Simulation summary

rhombohedral AlP3O9 [R-3, #148] by r2SCAN meta-GGA => electronic contribution to the dielectric constant from r2SCAN 1.99
tetragonal In2TiBr6 [I4/m, #87] by r2SCAN+rVV10 => magnetization M 0.00 μB/atom
orthorhombic CaIrSi [Pnma, #62] by r2SCAN meta-GGA => theoretical bandgap energy 0.00 eV
trigonal SrCrHO2 [P3_121, #152] by DFT (PBE) => theoretical density 5.01 g/cm^3, decomposition energy ΔEd (compound minus competing phases) 29 meV atom⁻¹, energy of cohesion 4.65 eV atom⁻¹
tetragonal LiBaSeF [P4/nmm, #129] by r2SCANh => V/N 21.5 Å³ per atom
tetragonal Tl2Sr2CoO7 [P-42_1m, #113] by r2SCAN meta-GGA => magnetization M 0.00 μB/atom
trigonal Rb2NbF6 [P-3m1, #164] by DFT (PBE) => V/N 18.2 Å³ per atom [experiment: volume 17.03 Å³/atom (293 K, diffraction)]
hexagonal VRuP [P-62m, #189] by r2SCAN meta-GGA => theoretical density 7.66 g/cm^3, decomposition energy ΔEd (compound minus competing phases) 27 meV atom⁻¹, energy of cohesion 5.56 eV atom⁻¹, D(EF) 0.58 per eV per atom
rhombohedral DyAgS2 [R-3m, #166] by rev-vdW-DF2 => V/N 21.0 Å³ per atom
Bi2PtO4 [C2/c] by HSE06 hybrid DFT => theoretical smallest direct band-gap energy Eg,dir 0.84 eV
monoclinic CsCuThSe3 [P2_1/m, #11] by r2SCAN meta-GGA => theoretical density 5.67 g/cm^3, energy of cohesion 4.55 eV atom⁻¹
triclinic Li2Cu3MgO6 [P-1, #2] by r2SCAN meta-GGA => theoretical bandgap energy 0.23 eV